ZrTiC2 [Pmmn], (010) surface, 4.5 Å film by r²SCAN (remark: doubtful) → average DOS within approximately ±0.2 eV of the Fermi level 0.117 states/eV per atom
AgCuZn₃ (112̄0) [P3m1], 8.5 Å film by LDA (remark: doubtful) → average DOS within approximately ±0.2 eV of the Fermi level 0.347 states/eV per atom
B27 iron monoboride by PBE → average DOS within approximately ±0.2 eV of the Fermi level 0.793 states/eV per atom, spin polarisation near the Fermi level -70.89 %, maximum spin magnetic moment on a single atom 1.245 μB; vs observed: ordered moment = 1.1 μB (for Fe, 4 K, magnetisation)
HfTiN [Cmmm], (010) surface, 14.9 Å film by PBEsol → average DOS within approximately ±0.2 eV of the Fermi level 0.759 states/eV per atom
ordered PtGe₀.₅Si₀.₅ [Pmma] by PBE → average DOS within approximately ±0.2 eV of the Fermi level 0.184 states/eV per atom, Hill-averaged shear modulus G_H 65.15 GPa, Young's modulus (Voigt–Reuss–Hill average) 172.1 GPa
hcp Mg [P63/mmc], (0001) surface, 15.4 Å film by LDA (remark: doubtful: the k-mesh, or the interpolation on it, may be too coarse) → average DOS within approximately ±0.2 eV of the Fermi level 0.467 states/eV per atom
IrCu (110) [P4/mmm], 7.5 Å film by PBEsol → average DOS within approximately ±0.2 eV of the Fermi level 1.676 states/eV per atom
CoPt₂Ni₂ (010) [Imm2], 5.4 Å film by r²SCAN → average DOS within approximately ±0.2 eV of the Fermi level 1.027 states/eV per atom, spin polarisation near the Fermi level -57.36 %, maximum spin magnetic moment on a single atom 2.155 μB
GeSi₂C₂Sn (100) [I4̄m2], 7.0 Å film by r²SCAN → average DOS within approximately ±0.2 eV of the Fermi level 0.229 states/eV per atom
WPb₂ (0001) [P6₂22], 12.7 Å film by PBE → average DOS within approximately ±0.2 eV of the Fermi level 0.815 states/eV per atom
Hf₂ZrC₃ [Immm] by optB88-vdW → average DOS within approximately ±0.2 eV of the Fermi level 0.142 states/eV per atom
TaWO4 [Cmmm], (100) surface, 10.5 Å film by PBE → average DOS within approximately ±0.2 eV of the Fermi level 0.441 states/eV per atom
delta′-Ti2N [I41/amd], (001) surface, 11.0 Å film by rev-vdW-DF2 → average DOS within approximately ±0.2 eV of the Fermi level 0.596 states/eV per atom
NiAs-type titanium(II) sulfide (101̄0), 8.5 Å film by r²SCAN → average DOS within approximately ±0.2 eV of the Fermi level 1.063 states/eV per atom
ZrGa₃ (100) [I4/mmm], 9.7 Å film by PBEsol → average DOS within approximately ±0.2 eV of the Fermi level 0.597 states/eV per atom
SrPd2Ge2 [I4/mmm], (100) surface, 4.4 Å film by PBEsol → average DOS within approximately ±0.2 eV of the Fermi level 0.696 states/eV per atom